DFT results

GaRuSc (Imma, no. 74) / r2SCAN / density of states N(E) averaged over approximately EF ± 0.2 eV 0.667 states/eV per atom / direction-averaged ωp 3.829 eV / ρ × λ (directional average) 14.38 10⁻¹⁶ Ω m²
YNaS2 (P-3m1, no. 164) / HSE06 / computed bandgap energy 3.28 eV [experimental value: YNaS2 (R-3m): band gap = 4.01 eV (doped, band edge in photoluminescence excitation)]
CdZnMg4S6 (C2/m, no. 12) / PBEsol / lowest optical-branch frequency at the BZ center (negative for an imaginary mode) 70.80 cm⁻¹ / mean clamped-ion dielectric constant 6.608 / mean long-wavelength refractive index 2.571
ZnS (P3m1, no. 156), +1% (10-10) biaxial strain / Stillinger-Weber (force field) / lowest optical-branch frequency at the BZ center (negative for an imaginary mode) 23.01 cm⁻¹
MgScRbBr6 (P312, no. 149) / PBEsol / C33 14.08 GPa / C44 5.79 GPa / Hill-averaged Poisson ratio 0.312 / longitudinal sound speed in the polycrystalline material 2.590 km/s / aggregate shear-wave velocity VS 1.355 km/s / Debye temperature from elastic constants 138.8 K
Zn2Cd2Se3Te (Pm, no. 6) / PET-OMAD-S (machine-learned potential) (remark: without LO-TO splitting) / highest-frequency Γ mode without LO–TO splitting 207 cm⁻¹
IrCuZn4 (P4/mmm) / r²SCAN+rVV10 / density of states N(E) averaged over approximately EF ± 0.2 eV 0.307 states/eV per atom
Zn2Rb2OSeS (Cm, no. 8) / LDA (remark: doubtful: it includes the strain energy of another functional's geometry) / formation energy from the elements -1.23 eV per atom
Ag2ZnGeS4 (I-42m) / PET-OMat-S (machine-learned potential) / bulk modulus B 59 GPa
Al4IrRh3 (P4/mmm, no. 123) / PBEsol / bulk modulus B 221 GPa
Zr4SiC2P (P-6m2) / PBEsol / formation energy from the elements -1.02 eV per atom
AlV2C MAX phase, -1.5% (11-20) biaxial strain / r2SCAN / lowest optical-branch frequency at the BZ center (negative for an imaginary mode) 116.8 cm⁻¹
Zn2PdNiAs2 (P-4m2, no. 115), uniaxially strained by +1.5% along [100], zero transverse strain / PET-OMat-S (machine-learned potential) (remark: without LO-TO splitting) / highest-frequency Γ mode without LO–TO splitting 210 cm⁻¹
CuAlSnTe4 (I-4) / HSE06 / density 5.366 g/cm3 / average nearest-neighbor distance ⟨dNN⟩ 2.645 angstrom / length of lattice vector a 6.083 angstrom / cell parameter along the c axis 12.04 angstrom / average distance from the Te site to its 3 nearest neighbors 2.677 angstrom
Cd2SSe (I41/amd), +1.5% biaxial strain in the (001) plane / r2SCAN / E_strain 3.865 meV atom⁻¹ / direction-averaged in-plane stress σip (positive for tension) 1.833 GPa
tetragonal YSi2, (110) plane strained biaxially by +3%, remaining dimensions unchanged / PBEsol / computed bandgap energy 0.00 eV [experimental value: unstrained YSi2 (phase not stated): band gap = 0 eV (metallic, no gap)]
TiC (P6/mmm) / r2SCAN / volume per atom 10.6 Å³ per atom [experimental value: TiC (Fm-3m): volume = 10.13 Å³/atom (diffraction)]
CoPtNi4 (P2/m) / PBEsol+DMFT / maximum dynamically screened moment of a d shell in the paramagnetic state 1.368 Bohr magnetons / maximum equal-time d-shell moment 1.796 Bohr magnetons / quasiparticle mass renormalization 2.603
CuMoHf (P4/nmm, no. 129) / PET-MAD-S 1.6 (machine-learned potential) / volume per atom 16.1 Å³ per atom
Al5Ir (Pmmm, no. 47), +2.4% (010) biaxial strain / PBEsol / lowest optical-branch frequency at the BZ center (negative for an imaginary mode) 109.5 cm⁻¹
Heusler SnPd2Sc / TM (remark: doubtful: it includes the strain energy of another functional's geometry) / formation energy from the elements -0.93 eV per atom
AlB (R-3m, no. 166) / PET-OMAD-S (machine-learned potential) / bulk modulus B 135 GPa
AlAu4Sc (F-43m, no. 216) / SevenNet-0 (machine-learned potential) (remark: without LO-TO splitting) / highest-frequency Γ mode without LO–TO splitting 258 cm⁻¹
Al2B4N3P3 (C222, no. 21), +3% uniaxial deformation along [100] / PET-OMat-S (machine-learned potential) / volume per atom 10.5 Å³ per atom